Calculated properties

With SevenNet-0 (machine-learned potential), we obtain for monoclinic IrCo₃GeSi₃ [Pm] an average volume per atom of 12.7 A^3/atom.
With r2SCAN, we obtain for Ba2LaCu3O7 [Pmmm] (at 5 GPa) an average volume per atom of 13.3 A^3/atom.
Calculations on monoclinic Ru₄PdNi₃Si₄ [Pm] (-0.5% [010] uniaxial strain) with r2SCAN yield an average volume per atom of 12.4 A^3/atom.
Experimentally, unstrained SnO (P4/nmm) has a volume of 17.46 Å³/atom (diffraction). With r2SCAN+D3(BJ), we obtain for α-SnO [P4/nmm] (+1% biaxial strain in the (001) plane) an average volume per atom of 17.4 A^3/atom.
Calculations on BaPdS2 [Imma] with SevenNet-0 (machine-learned potential) yield an average volume per atom of 23.2 A^3/atom.
Calculations on trigonal LaYO₃ [P3m1] with PBE yield an average volume per atom of 15.2 A^3/atom.
Calculations on trigonal ordered InSe₀.₇₅S₀.₂₅ [P3m1] with PBE+D3(BJ) yield an average volume per atom of 28.4 A^3/atom.
Calculations on hexagonal GeC [P6₃/mmc] with GFN1-xTB (tight binding) (remark: doubtful: it relaxed to a cell whose proportions differ from the given one's by over 8%) yield an average volume per atom of 19.2 A^3/atom.
Experimentally, RbO3Cl (R3m) has a volume of 17.51 Å³/atom (diffraction). Calculations on rhombohedral RbO₃Cl [R3m] with PET-MAD-S 1.6 (machine-learned potential) (remark: doubtful: it relaxed to a cell whose proportions differ from the given one's by over 8%) yield an average volume per atom of 17.2 A^3/atom.
Calculations on monoclinic ordered Cd₀.₂₅Zn₀.₇₅Te [Cm] (under 12 GPa pressure) with PBE yield an average volume per atom of 24.5 A^3/atom.
With GFN1-xTB (tight binding), we obtain for hexagonal AlB₅As₆ [P6̄2m] an average volume per atom of 17.5 A^3/atom.
Calculations on Pb3Ge3WO12 [R3] (-2% biaxial strain in the (0001) plane) with PET-OMat-S (machine-learned potential) yield an average volume per atom of 17.6 A^3/atom.
Measurements on NiAl (Pm-3m) find a volume of 11.96 Å³/atom (diffraction). With PBE, we obtain for B2 NiAl [Pm-3m] an average volume per atom of 12.1 A^3/atom.
Calculations on trigonal VMoN₂ [P3̄m1] with PBEsol yield an average volume per atom of 9.1 A^3/atom.
Calculations on trigonal Pb₂CGe [P3m1] with SCAN yield an average volume per atom of 25.1 A^3/atom.
With GFN1-xTB (tight binding), we obtain for monoclinic ordered Ge₀.₂₅Si₀.₇₅ [C2/m] (+1.5% [100] uniaxial strain) an average volume per atom of 22.7 A^3/atom.
Experimentally, Bi (R-3m) has a volume of 35.07 Å³/atom (78 K, diffraction). Calculations on simple cubic Bi [Pm3̄m] with PBE+D4 yield an average volume per atom of 33.8 A^3/atom.
Experimentally, Mn3GaN (Pm-3m) has a volume of 11.85 Å³/atom (diffraction). With PBE, we obtain for cubic Mn₃GaN [Pm3̄m] (ferromagnetic (111) sheets with alternating magnetization) an average volume per atom of 11.0 A^3/atom.
With PBEsol, we obtain for monoclinic CTi₂O₆ [C2] an average volume per atom of 13.4 A^3/atom.
Experimentally, Au (Fm-3m) has a volume of 16.88 Å³/atom (293 K, diffraction). With revPBE, we obtain for cubic Au [Fm3̄m] an average volume per atom of 18.6 A^3/atom.
With r2SCAN+rVV10, we obtain for ZrS2 [Fm-3m] an average volume per atom of 20.2 A^3/atom.
Calculations on CdZn5S6 [R3m] (+1% uniaxial strain along [0001]) with Stillinger-Weber (force field) yield an average volume per atom of 20.6 A^3/atom.
With MACE-MPA-0 (machine-learned potential), we obtain for triclinic ScInTiSiO₇ [P1] an average volume per atom of 13.0 A^3/atom.
Calculations on ThCr2Si2-type LuIr₂Si₂ [I4/mmm] with PBEsol yield an average volume per atom of 15.9 A^3/atom.
Calculations on trigonal In₂GaN₃ [P3m1] with PET-MAD-S 1.6 (machine-learned potential) yield an average volume per atom of 14.2 A^3/atom.
Calculations on trigonal MoSiC₂ [P3m1] with PBEsol yield an average volume per atom of 11.4 A^3/atom.
As measured, CdSe (P63mc) has a volume of 28.05 Å³/atom (diffraction). With PW91, we obtain for wurtzite CdSe an average volume per atom of 29.8 A^3/atom.
With GFN1-xTB (tight binding), we obtain for trigonal ordered Ga₀.₅Al₀.₅As [P3m1] (under biaxial strain of -1.6% in the (0001) plane) an average volume per atom of 22.3 A^3/atom.
With PET-OMat-S (machine-learned potential), we obtain for orthorhombic Ni₃Cu₃InSn [Pmm2] an average volume per atom of 15.4 A^3/atom.
Calculations on Bi4S3Te3 [C2/m] with r2SCAN+rVV10 yield an average volume per atom of 31.4 A^3/atom.
In the lab, SiC (R3m) shows a volume of 10.33 Å³/atom (diffraction). With non-SCC DFTB (tight binding), we obtain for hexagonal SiC [P6̄m2] an average volume per atom of 11.6 A^3/atom.
With SevenNet-l3i5 (machine-learned potential), we obtain for Zr5CuSb3 [P63/mcm] an average volume per atom of 21.0 A^3/atom.